First-principles data

[GFN1-xTB (tight binding)] NbSeS in P-3m1, P-3m1 order with 12% unlike pairs: volume = 16.1 Å³/atom
[DFT-PBEsol] V5MnCo4 in P4/mmm: volume = 11.6 Å³/atom
[r²SCAN+rVV10] HgGeTe in P3m1: elastic constant C13 = 17.61 GPa, elastic constant C33 = 30.46 GPa, elastic constant C44 = 15.94 GPa, Poisson's ratio (Hill average) = 0.247, longitudinal speed of sound in a polycrystal = 2.234 km/s, transverse speed of sound in a polycrystal = 1.294 km/s
[DFT-PBEsol] FePt3Ni2 in P-1, P-1 order: density of states within about 0.4 eV of the Fermi level = 1.103 states/eV per atom, spin polarisation near the Fermi level = -36.92 %, largest spin moment on one atom = 3.045 μB, energy relative to the C2/m order = -7.121 meV/atom
[evGW0@r²SCAN] Al4BPAs4 in Imm2, on the lattice of Ga4BPAs4: calculated band gap = 1.54 eV
[DFT-r2SCAN] BaYLiTe3 in P21/m, on the lattice of BaYLiSe3: mean electron effective mass = 0.37 m_e
[r²SCAN+D3(BJ)] HgBr2 in Cmc21 (remark: doubtful): lattice constant a = 4.494 Å, mean distance to the nearest neighbour = 2.500 Å, shortest distance from Br to its first shell of neighbours = 2.499 Å, longest distance from Br to its first shell of neighbours = 2.501 Å; vs expt.: a = 4.628, b = 6.802, c = 12.476 Å (on the paper's own axes)
[DFT-PBEsol] CdZrN2 in I41/amd, +1.5% uniaxial strain along [001], other dimensions held: calculated band gap = 0.50 eV